Ta2Te (P4/nmm) by r2SCAN+rVV10 → density 12.58 g/cm³, energy above competing phases -3 meV/atom, cohesive energy 6.65 eV/atom, states at Fermi level 0.82 per eV per atom
tetragonal BiOCl (P4/nmm, #129), start: r²SCAN by GW (G₀W₀@r2SCAN) → calculated band gap 4.03 eV [measured: band gap = 3.46 eV (matlockite (PbFCl type), single crystal, indirect)]
magnesium osmium hydride (Mg₂OsH₆) (R3̄, #148) by r2SCAN+rVV10 → volume 8.1 Å³ per atom
MgCd(OH)4 (P-3m1) by r2SCAN+rVV10 → density-of-states mass of the electrons 0.42 mₑ, electron mass in the lightest direction 0.36 mₑ, electron mass in the heaviest direction 0.60 mₑ, electrons' distance to the next band at their edge 2.63 eV, density-of-states mass of the holes 8.10 mₑ, hole mass in the lightest direction 2.20 mₑ
BaCeO3 (Pm-3m) by HSE06 → calculated least direct gap 4.52 eV [measured: BaCeO3 (Pnma): band gap = 4.1 eV (optical absorption)]
CaHf₂SeS₃ (Pm, #6) by r²SCAN → mean ε2 of the transitions between bands from 800 to 2500 nm 2.1, mean absorption of a small sphere in water from 700 to 1350 nm 22.5 μm² per μm³, mean absorption of a small sphere in water from 400 to 700 nm 9.8 μm² per μm³
La-Mg-Cd compound LaMgCd (P6̄m2, #187) by r²SCAN → logarithmic mean energy of the phonons that couple in r2SCAN 7.1 meV, London penetration depth without defects in r2SCAN 67 nm, coherence length without defects in r2SCAN 102 nm, spread of the superconducting gap over the Fermi surface in r2SCAN 79 %, product of λ and the phonons' mean square energy in r2SCAN 81 meV², thermodynamic critical field at 0 K 37 mT
DyMg5CuAg3 (R3m) by PBEsol, at 300 K with vibrations → volume at 300 K with vibrations by PBEsol 19.42 Å³ per atom
thallium tin fluoride (Tl₂SnF₄) (Fmm2, #42) by G₀W₀@r2SCAN (with r2SCAN's spin-orbit coupling added) → calculated least direct gap by G0W0 with spin-orbit coupling 3.90 eV, calculated excess of the least direct gap over the band gap by G0W0 with spin-orbit coupling 0.00 eV
V-Ga-Al compound V₂GaAl₅ (P4̄m2, #115) by r2SCAN, from the Fermi surface → mean plasma frequency 1.10 eV
spinel CdSc₂Se₄ by r2SCAN+rVV10, averaged at 300 K → mean hole mass 0.71 mₑ
NaAgCdAs2 (I-4m2) by r²SCAN → density 5.78 g/cm³, cohesive energy 2.35 eV/atom, states at Fermi level 0.204 per eV per atom